Computed values

We ran r2SCAN on a MnFeN₂(112) slab in No. 115 and found that its work function is 4.51 eV. We ran HSE06 on KCrF₃ in No. 62 and found that its maximum local moment m_max is 3.11 Bohr magnetons, its spontaneous magnetization is 0.00 T and its energy gain of the FM state over the most stable alternative spin configuration is -6 meV per magnetic atom. In experiments on KCrF3 (monoclinic perovskite (I112/m), C2/m), the ordered moment is 3.34 μB (for Cr, 10 K, neutron powder diffraction).